Formula	Symmetry	Case	Functional	Remark	Result	expt.
In<sub>3</sub>Al<sub>4</sub>NAs<sub>6</sub>	R3m, No. 160	-	PET-OMAD-S+D3(BJ) (machine-learned potential)	-	frequency of the lowest Γ-point optical mode (negative values denote imaginary frequencies) -44.42 cm^-1	-
Ga<sub>2</sub>Al<sub>3</sub>P<sub>2</sub>As<sub>3</sub>	Imm2, No. 44	-3% biaxial strain in the (100) plane	PBE	-	longest As–neighbour distance in the first coordination sphere 2.455 Å; relative change in the (100) interplanar spacing 1.914 %	-
SnSb2S2Te2	I-4m2	-	PBE	-	calculated band-gap energy 0.00 eV	-
ordered In<sub>0.25</sub>Ga<sub>0.75</sub>S	P3m1, No. 156	+1.5% uniaxial strain along [1-100]	HSE06@PBE	-	calculated direct band gap 1.879 eV	-
ordered Sn<sub>0.2</sub>Si<sub>0.8</sub>C	R3m, No. 160	-	PBE	-	m<sub>e</sub>* 0.39 m₀	-
tetragonal CaTiO3	I4/mcm	+2.25% uniaxial strain along [100], other dimensions held	PBE	-	calculated direct band gap 2.228 eV	unstrained CaTiO3 (orthorhombic perovskite, Pnma): smallest direct gap = 3.5 eV (Gamma-Gamma, approximate)
ordered Ge<sub>0.125</sub>Si<sub>0.875</sub>	P-43m, No. 215	-3.6% biaxial strain in the (001) plane	GFN1-xTB (tight binding)	-	frequency of the lowest Γ-point optical mode (negative values denote imaginary frequencies) 83.23 cm^-1	-
TaNbWC<sub>3</sub>	P3m1, No. 156	-0.75% uniaxial strain along [0001]	r²SCAN	doubtful: the k-mesh, or the interpolation on it, may be too coarse	DOS within ~0.2 eV of E<sub>F</sub> 0.385 states/eV per atom	-
antifluorite dimagnesium carbide	-	-1.2% uniaxial strain along [001]	PBEsol	-	strain-induced change in total energy 1.766 meV atom⁻¹; uniaxial stress σ (positive in tension) -3.530 GPa	-
delta′-niobium nitride	-	+3% biaxial strain in the (0001) plane, other dimensions held	PBEsol	-	calculated band-gap energy 0.00 eV	unstrained NbN (δ, cubic, Fm-3m): band gap = 0 eV (a metal, no gap)
CoB (cobalt monoboride)	Pnma, No. 62	at 20 GPa	LDA	-	volume 7.0 Å³/atom	CoB (Pnma) at ambient pressure: volume = 7.86 Å³/atom (diffraction)
hexagonal cadmium telluride	-	-	PBEsol	-	C33 72.18 GPa; C44 11.85 GPa; Poisson's ratio ν<sub>H</sub> in the Hill approximation 0.349; longitudinal wave speed c<sub>L</sub> in a polycrystal 3.214 km/s; speed of sound (shear waves, polycrystal) 1.549 km/s; Debye temperature derived from elastic moduli 160.3 K	CdTe (phase not stated): Debye temperature = 158 K (low-temperature limit); CdTe (zincblende, F-43m): Poisson's ratio = 0.41, longitudinal speed of sound = 3.4 km/s (300 K), transverse speed of sound = 1.7 km/s (300 K)
ordered Cd<sub>0.2</sub>Zn<sub>0.8</sub>Se	I-4m2, No. 119	+0.8% uniaxial strain along [110]	Stillinger-Weber (force field)	-	strain-induced change in total energy 0.298 meV atom⁻¹; uniaxial stress σ (positive in tension) 0.505 GPa	-
ordered Ta<sub>0.25</sub>Nb<sub>0.75</sub>N	C2, No. 5	+0.75% shear strain between [100] and [001]	PBEsol	doubtful: the k-points may have missed a band edge, or a crossing of bands	directionally averaged hole effective mass (harmonic mean) 0.816 m₀	-
Ti2CN	P-3m1	+0.75% uniaxial strain along [0001]	GFN1-xTB (tight binding)	-	strain-induced change in total energy 0.858 meV atom⁻¹; uniaxial stress σ (positive in tension) 2.932 GPa	-
Zn2SnSiO6	R3	+2.4% biaxial strain in the (0001) plane	PBEsol	-	relative change in the (0001) interplanar spacing -1.579 %	-